Computed values

At the r²SCAN level, the strontium platinum arsenide SrPt2As [I-42d] shows a formation energy of -0.8 eV per atom. According to GGA-PBEsol, AlGaS2Te [Pmm2] has a formation energy of -0.7 eV per atom. At the AM05 level, the zirconium iron antimonide ZrFe2Sb [P6_3/mmc] (remark: not the ground state) shows a formation energy of -0.3 eV per atom. At the r²SCAN+rVV10 level, PbSi6C3 [R3m] shows a formation energy of 0.2 eV per atom. At the PET-OMAD-S (machine-learned potential) level, intermetallic Nb8Ga [I4/mmm] shows a formation energy of 0.0 eV per atom. According to GGA-PBEsol, intermetallic CuGa3 [P4_2/mnm] has a formation energy of 0.1 eV per atom. According to r²SCAN, ZrIn2 [I41/amd] has a formation energy of -0.4 eV per atom. Experimentally, ZrIn2 (I41/amd) has a formation enthalpy of -114.6 kJ/mol (298 K, drop solution calorimetry in liquid aluminium). According to WC, intermetallic Ba5SrLa2In8 [I4/mmm] (remark: doubtful: it includes the strain energy of another functional's geometry) has a formation energy of -0.5 eV per atom. At the PET-OMAD-S (machine-learned potential) level, the tantalum niobium tungsten sulfide TaNb2WS8 [Imm2] (remark: doubtful: it includes the strain energy of another functional's geometry) shows a formation energy of -1.1 eV per atom. According to r²SCAN, wurtzite InAs [P63mc] has a formation energy of -0.4 eV per atom. In experiments on InAs (F-43m), the formation enthalpy is -60 kJ/mol (298 K, thermochemical tables). At the GGA-PBEsol level, the scandium aluminum nitride ScAlN2 [R-3m] shows a formation energy of -1.7 eV per atom. According to LAK, the titanium niobium nitride Ti2NbN3 [Immm] (remark: doubtful: it includes the strain energy of another functional's geometry) has a formation energy of -1.6 eV per atom. At the r²SCAN+D3(BJ) level, C7H9NO2S [P1] shows a formation energy of -0.3 eV per atom. At the HSE level, CsSrCaO6Br [R3] (remark: doubtful: two programs disagree under PBEsol) shows a formation energy of -1.2 eV per atom. According to GAM, the lead tin telluride PbSn4Te5 [C2/m] (remark: doubtful: it includes the strain energy of another functional's geometry) has a formation energy of -0.2 eV per atom. At the PET-OMat-S (machine-learned potential) level, BeNaAgSiSe4 [I-4] (I-4-ordered, unlike-pair fraction 33%) shows a formation energy of -0.5 eV per atom.